Simulation summary

At the r²SCAN level, NH4NaLi2Lu3Be2F17 in R3 shows a calculated bandgap energy of 7.2 eV. At the r²SCAN level, ScTi14Re5OsB18 in Amm2 shows a calculated bandgap energy of 0.0 eV. At the GW (G0W0@r2SCAN) level, HgGa2O4 in Fd-3m (start: r²SCAN) shows a calculated bandgap energy of 2.5 eV. At the HSE06 level, SrGe2As2 in P42mc shows a calculated bandgap energy of 0.5 eV. According to DD-r2SCANH, silicon(IV) oxide in R-3m has a calculated bandgap energy of 10.2 eV. In the lab, SiO2 (phase not stated) shows a band gap of 9.0 eV (indirect). According to r²SCAN, α-PbO2-type tin(IV) oxide in Pbcn has a calculated bandgap energy of 2.1 eV. Experiment gives SnO2 (Pbcn) a band gap of 3.74 eV (film, optical transmission). According to DD-RSH-CAM with spin-orbit coupling, LaY2BiTa2O12 in P2/c has a calculated bandgap energy of 4.3 eV. According to r²SCAN, Ti2Ta5V2Ge3C6 in P-6m2 has a calculated bandgap energy of 0.0 eV. According to DD-r2SCANH with spin-orbit coupling, Mg6Zn2TeSe2S5 in P-4m2 has a calculated bandgap energy of 3.1 eV. At the HSE06 level, KPaN2 in R-3m shows a calculated bandgap energy of 3.3 eV. According to r²SCAN, W2Ni3P in P63/mmc has a calculated bandgap energy of 0.0 eV. At the r²SCAN level, Ta2NiRu in Fm-3m shows a calculated bandgap energy of 0.0 eV. According to GW (G0W0@r2SCAN), KBeAs in P63/mmc (start: r²SCAN) has a calculated bandgap energy of 2.2 eV. At the r²SCAN level, ordered NaBiZr0.5Ti1.5O6 in P4 shows a calculated bandgap energy of 2.7 eV. At the DD-r2SCANH with spin-orbit coupling level, Na5Mg6Zn4Al5S20 in I-4 shows a calculated bandgap energy of 5.2 eV. According to an optimally tuned hybrid with spin-orbit coupling, BiMgZnInO6 in R3 has a calculated bandgap energy of 2.5 eV. At the r²SCAN level, Sc2InO in P63/mmc shows a calculated bandgap energy of 0.0 eV. At the G0W0 with spin-orbit coupling level, BeGa2SiAs4 in I-4 shows a calculated bandgap energy of 1.8 eV. According to DD-r2SCANH with spin-orbit coupling, CsRb2LuNb2O8 in P-3m1 has a calculated bandgap energy of 7.7 eV. According to DD-RSH-CAM with spin-orbit coupling, Y2IrTaO7 in Imma has a calculated bandgap energy of 2.4 eV. According to r2SCAN+rVV10, KInO2 in R-3m has a calculated bandgap energy of 2.9 eV.